* K3NaF4 (Pm-3m): GGA-PBEsol volumetric mass density 2.586 g/cm³, ⟨d_NN⟩ 2.589 Å, a 5.179 Å, average bond length from Na to its 6 closest atoms 2.589 Å, average bond length from K to its 6 closest atoms 2.589 Å
* zinc-blende GaP, under 0.5 GPa pressure: revPBE volume 21.5 A^3/atom; vs measured: GaP (F-43m) at ambient pressure: volume 20.24 Å³/atom (diffraction)
* KH (Fm-3m): GGA-PBEsol volume 22.0 A^3/atom; vs measured: volume 23.15 Å³/atom (diffraction)
* In2AlN3 (Imm2): RPBE+D3 directionally averaged hole effective mass (harmonic mean) 0.236 m0
* NaTl-type LiAl: WC mean density of states in a window of roughly ±0.2 eV centred on E_F 0.175 states/eV per atom, Fermi velocity averaged over the Fermi surface 5.494 10⁵ m/s
* TiNbCo6 (P-6m2): BLYP mean density of states in a window of roughly ±0.2 eV centred on E_F 1.087 states/eV per atom
* AgCd (Pm-3m): PET-OMAD-S (machine-learned potential) arithmetic mean of the Voigt and Reuss shear moduli 16.27 GPa, modulus of elasticity (Hill average) 46.03 GPa, elastic stiffness constant C11 90.25 GPa, elastic stiffness constant C12 89.83 GPa, elastic stiffness constant C44 53.21 GPa, Poisson's ratio (Hill) 0.415
* wurtzite AlN: GW (G0W0 from PBE) computed direct band gap 5.775 eV; vs measured: band gap 6.0 eV (hexagonal)
* α-Sn (Fd-3m), -1% biaxial strain in the (001) plane: PBEsol+D3(BJ) mean density of states in a window of roughly ±0.2 eV centred on E_F 0.062 states/eV per atom
* NaYSe2 (R-3m), (0001) plane strained biaxially by -1.6%: GGA-PBEsol a 4.020 Å, cell parameter along the c axis 20.95 Å, volumetric mass density 4.583 g/cm³, ⟨d_NN⟩ 2.868 Å, d_min(Se–first shell) 2.830 Å, longest Se bond length in the first coordination shell 2.983 Å; vs measured: unstrained NaYSe2 (α-NaFeO2 type, R-3m): a = 4.118, c = 20.82 Å (hexagonal axes)
* inverse perovskite Sr3PbO: GGA-PBEsol longitudinal wave velocity of the polycrystalline aggregate 4.016 km/s, transverse acoustic velocity v_T in polycrystalline form 2.508 km/s, elastic Debye temperature θ_D 274.4 K
* Li3Cu (Pm-3m): GGA-PBE (remark: doubtful) Fermi velocity averaged over the Fermi surface 6.256 10⁵ m/s
* cubic BAs: PET-MAD-S 1.6 (machine-learned potential) volume 13.7 A^3/atom; vs measured: volume 13.63 Å³/atom (diffraction)
* GaAl2P2As (P3m1), +2% biaxial strain in the (0001) plane: PBEsol+D3(BJ) computed energy band gap 1.25 eV
* zinc-blende InP (F-43m), -2.4% uniaxial strain along [110]: GGA-PBEsol volume 25.1 A^3/atom; vs measured: unstrained InP (F-43m): volume 25.27 Å³/atom (diffraction)
* Ba (Im-3m): GGA-PBEsol elastic stiffness constant C44 11.37 GPa, Poisson's ratio (Hill) 0.220; vs measured: C44 10 GPa (bcc), Poisson's ratio 0.28 (bcc)
* stishovite (SiO2): GGA-PBE directionally averaged hole effective mass (harmonic mean) 1.276 m0
* rutile ZnF2 (P42/mnm): GGA-PBEsol volumetric mass density 4.907 g/cm³, a 4.722 Å, cell parameter along the c axis 3.138 Å, ⟨d⟩ from the Zn site to its 6 NNs 2.039 Å; vs measured: density 4.84 g/cm³ (tetragonal), a = 4.7, c = 3.13 Å (rutile)
* tetragonal YC2 (I4/mmm), +0.75% shear strain between [001] and [100]: GGA-PBE mean density of states in a window of roughly ±0.2 eV centred on E_F 0.255 states/eV per atom, Fermi velocity averaged over the Fermi surface 9.332 10⁵ m/s
* HgF2 (Fm-3m), -0.8% [111] uniaxial strain: PBE+D3(BJ) volume 14.6 A^3/atom; vs measured: unstrained HgF2 (Fm-3m): volume 14.17 Å³/atom (diffraction)
* L12 TiPd3 (Pm-3m), +1.6% uniaxial strain along [001]: vdW-DF-cx computed energy band gap 0.00 eV
* ordered Mg0.5Zn0.5O (Cm): GGA-PBE computed energy band gap 1.91 eV; vs measured: Mg0.5Zn0.5O (alloy): band gap 4.5 eV (film)
* TiAl (P-6m2): PET-OMat-S (machine-learned potential) volume 16.6 A^3/atom
* half-Heusler LiAlSi: r²SCAN volume 17.2 A^3/atom; vs measured: volume 17.38 Å³/atom (diffraction)
* RuO2 (P42/mnm), +1.5% uniaxial strain along [110]: LDA mean density of states in a window of roughly ±0.2 eV centred on E_F 0.599 states/eV per atom, E_strained − E_unstrained 2.977 meV per atom, uniaxial stress (tension positive) 6.810 GPa
* ordered Sc0.5In0.25Al0.25N (R-3m): GGA-PBE volume 11.2 A^3/atom
* cuprite (Cu2O), (001)-plane biaxial strain: +1.5%, cell clamped out of plane: LDA E_strained − E_unstrained 4.790 meV per atom, half-trace of the in-plane stress tensor (compression negative) 4.006 GPa
* rock-salt PbSe (Fm-3m), at 4 GPa: PET-OMAD-S (machine-learned potential) bulk modulus B_0 66 GPa; vs measured: PbSe (cubic, Fm-3m) at ambient pressure: bulk modulus 54 GPa (from elastic constants)
* ScGaAlN3 (P3m1): GGA-PBEsol directionally averaged hole effective mass (harmonic mean) 0.669 m0, arithmetic mean of the Voigt and Reuss shear moduli 142.5 GPa, modulus of elasticity (Hill average) 354.7 GPa, elastic stiffness constant C11 469.1 GPa, elastic stiffness constant C12 131.7 GPa
* TaW2 (I4/mmm): MACE-MPA-0 (machine-learned potential) bulk modulus B_0 326 GPa
* NbSiC2 (P3m1): optB88-vdW formation energy per atom 0.06 eV/atom
* wurtzite BP, (0001) plane strained biaxially by -1%: GGA-PBEsol a 3.148 Å, cell parameter along the c axis 5.282 Å, volumetric mass density 3.062 g/cm³, ⟨d_NN⟩ 1.937 Å, d_min(B–first shell) 1.937 Å, longest B bond length in the first coordination shell 1.970 Å; vs measured: unstrained BP (F-43m): density 2.9 g/cm³